[B3PW91] Zn3WN4 (I-42m): calculated energy band gap = 3.66 eV; vs experiment: Zn3WN4 (Pmn21): band gap = 4.0 eV (powder, diffuse reflectance)
[PBEsol] intermetallic Ti2Ag (I4/mmm, no. 139), -1.5% strain along [001], no Poisson relaxation: lowest q = 0 optical phonon frequency ν_opt (minus sign if imaginary) = 137.5 1/cm
[PET-MAD-S 1.6 (machine-learned potential)] InGa2BAs4 (R3m, no. 160) (remark: without LO-TO splitting): highest optical phonon frequency at Γ = 622 1/cm
[PBEsol] CuBiOTe (P4/nmm, no. 129), ε_[100] = -0.75%, uniaxial: calculated energy band gap = 0.00 eV; vs experiment: unstrained CuBiOTe (P4/nmm): band gap = 0.4 eV (approximate value)
[rVV10] zirconium tin selenide (ZrSn2Se6) (P-3m1, no. 164): lowest q = 0 optical phonon frequency ν_opt (minus sign if imaginary) = 19.05 1/cm
[r2SCAN] barium aluminum bismuth oxide (Ba2AlBiO6) (Fm-3m, no. 225) (remark: doubtful: the gap is so narrow that the bands may be inverted): CBM effective mass = 0.13 mₑ
[r2SCAN+SOC] Lu2OSeF2 (R-3m, no. 166), (11-20) in-plane biaxial strain of +2%: energy relative to the unstrained structure = 6.875 meV atom⁻¹, mean in-plane normal stress in the tension-positive convention = 3.542 GPa
[rVV10] indium gallium telluride (InGaTe3) (P21/m, no. 11): average distance from the Te site to its 3 nearest neighbors = 2.870 Å
[MACE-MPA-0 (machine-learned potential)] Ag2Fe2TeS3 (C2, no. 5) (remark: not the ground state): cell volume per atom = 21.7 A^3/atom
[PBEsol] ZrAl3-type Pd3In, (100) in-plane biaxial strain of -1% (remark: doubtful: the average over energy may be far from the value at the Fermi level itself, and can even change the other way): density of electronic states g(E) within roughly 0.2 eV on either side of the Fermi level = 0.467 states/eV per atom
[r2SCAN] intermetallic Lu2PdAg (P4/mmm, no. 123), in the unit cell of Y2PdAg (remark: without LO-TO splitting): highest optical phonon frequency at Γ = 114 1/cm
[r2SCAN] Sn4Se5S3 (Cm, no. 8): cell volume per atom = 25.9 A^3/atom
[r2SCAN+SOC] intermetallic Mg2ScPd3 (P4/mmm, no. 123), +3% strain along [110], no Poisson relaxation: density of electronic states g(E) within roughly 0.2 eV on either side of the Fermi level = 0.444 states/eV per atom, energy relative to the unstrained structure = 8.052 meV atom⁻¹, uniaxial normal stress (compression negative) = 4.976 GPa
[MACE-MPA-0 (machine-learned potential)] Ag3PS4 (Pmn21, no. 31): formation energy from the elements = -0.19 eV per atom
[rVV10] Sn4Te5Se3 (P3m1): density of electronic states g(E) within roughly 0.4 eV on either side of the Fermi level = 0.591 states/eV per atom
[HSE06] Ba3Ga3Ge2SbO14 (P321, no. 150) (remark: without LO-TO splitting): highest optical phonon frequency at Γ = 839 1/cm
[HSE06] Cd2Be3S3Se2 (Imm2, no. 44): formation energy from the elements = -0.87 eV per atom
[r2SCAN] Zr3N4 (R-3m): lattice constant a = 3.435 Å, unit-cell parameter c = 25.36 Å, density = 6.339 g/cm3, mean nearest-neighbor separation = 2.152 Å; vs experiment: Zr3N4 (cubic (c-Zr3N4), I-43d): density = 7.15 g/cm³
[HSE06+D3(BJ)] TiZr2Se3S3 (P1), on the lattice of HfZr2Se3S3: calculated direct gap Eg,dir = 1.365 eV
[LDA] intermetallic SrTaIr2Al (I-4m2, no. 119): calculated energy band gap = 0.00 eV
[HSE06+D3(BJ)] ZrSn2S4Se2 (Cm, no. 8): lowest q = 0 optical phonon frequency ν_opt (minus sign if imaginary) = 41.01 1/cm
[rigid-ion Morse (force field)] HP-clinoenstatite MgSiO3, (001) in-plane biaxial strain of -1.5% (remark: without LO-TO splitting): highest optical phonon frequency at Γ = 1007 1/cm; vs experiment: unstrained MgSiO3 (R-3): highest zone-centre phonon = 802 cm⁻¹ (powder, 293 K, Raman spectroscopy)
[r2SCAN+SOC] Cu3Ti-type Cu3Sn, (001) in-plane biaxial strain of +1.6%: density of electronic states g(E) within roughly 0.2 eV on either side of the Fermi level = 0.247 states/eV per atom, energy relative to the unstrained structure = 3.191 meV atom⁻¹, mean in-plane normal stress in the tension-positive convention = 2.099 GPa
[optB88-vdW] Cl (P21/c, no. 14): cell volume per atom = 26.0 A^3/atom; vs experiment: Cl (Cmce): volume = 29.05 Å³/atom (diffraction)